As measured, FeCo2Ga (Fm-3m) has a volume of 11.80 Å³/atom (diffraction). FeCo2Ga (space group Fm-3m) was studied in mBEEF, where its atomic volume equals 11.3 Å3/atom.
monoclinic LuHfZr2N4 (space group P2/m) was studied in PBEsol (remark: without LO-TO splitting), where its top zone-centre optical mode equals 561 cm-1.